spinel Al₂ZnS₄ by HSE06+D3 => volume 17.3 Å³/atom [expt.: volume = 17.88 Å³/atom (diffraction)]
CrCuO₄ [Cmcm, #63] by r²SCAN+rVV10 => largest atomic moment 0.68 μB, magnetisation 0.00 T, lead of parallel spins over the best other order -6 meV per magnetic atom
CrCl₂ [I4₁/amd, #141] by r²SCAN+U => formation energy -1.35 eV/atom [expt.: CrCl2 (orthorhombic, Pnnm): formation enthalpy = -94.5 kcal/mol (298 K)]
CrFe₃Zn₂O₈ [R3̄m, #166] by r²SCAN+U => calculated least direct gap 1.98 eV
GaBa₃GeH₅ [R3m, #160] by r²SCAN => volume 21.0 Å³/atom
Rb2KCrO4 [P-1] by r²SCAN+U (remark: the magnetic order is undecided) => magnetic moment 0.12 μB/atom
Mg₂NaPBr₂ [P3̄m1, #164] by the Wannier-Mott model (on r²SCAN's masses and permittivity) (remark: by the Wannier-Mott model) => calculated binding energy of the exciton that the optical gap counts 0.15 eV
TaLaN₂S [P3m1, #156] by r²SCAN+rVV10 => volume 16.1 Å³/atom
VCa₃N₃ [Cmcm, #63] by r²SCAN => shear modulus 55 GPa, Young's modulus 138 GPa
CaRh2IrB2 [Cmmm] by r²SCAN => calculated band gap 0.00 eV
Cr₂EuAs₂ [I4/mmm, #139] by r²SCAN => shear modulus 31.4 GPa, Young's modulus 80 GPa
InPbLiO₄ [Imma, #74] by r²SCAN => magnetic moment 0.00 μB/atom
Mn₂Li₈ON₄ [I4/m, #87] by r²SCAN+rVV10 => density 3.02 g/cm³, energy above competing phases 35 meV/atom, cohesive energy 3.70 eV/atom
matlockite-type BaClF [P4/nmm] by HSE06 => formation energy -3.46 eV/atom
Cs2Te [P63/mmc] by r²SCAN+rVV10 => magnetic moment 0.00 μB/atom
NaAl2F7 [Cmcm] by r²SCAN => volume 11.7 Å³/atom